formula	symmetry	method	atomic volume [Å3/atom]	measured
AgTeS2Br	P21/m	r²SCAN+rVV10	25	-
Ti3Ir2Pt	P4/mmm	r2SCAN	15	-
Rb2Pu3ZrO12	R-3	r²SCAN+U	18	-
Zn3GaAl	P63mc	r2SCAN	15	-
Sc4AsPTe2	P2/m	r2SCAN	22	-
ScIr2PdB	P4/mmm	r2SCAN	14	-
Zn5MnO4(BO3)2	Pmc21	r²SCAN+U	10	-
C4H4N2O3	P21/c	r²SCAN+rVV10	10	volume 10.14 Å³/atom (150 K, diffraction)
Li4AuTl3	P4/mmm	r2SCAN	19	-
TlPF6	R-3	r2SCAN	14	TlPF6 (Pa-3): volume 15.64 Å³/atom (diffraction)
HfTi2Mo	Immm	r2SCAN	18	-
C9H8N4	P42/n	r²SCAN+rVV10	11	volume 11.15 Å³/atom (130 K, diffraction)
YNi2In	Pmma	r2SCAN	18	-
Sr2Zn3Ge	Fmmm	r2SCAN	25	-
Na5NpTe4	Immm	r²SCAN+rVV10	34	-
Ba2AlF7	C2/c	r2SCAN	16	-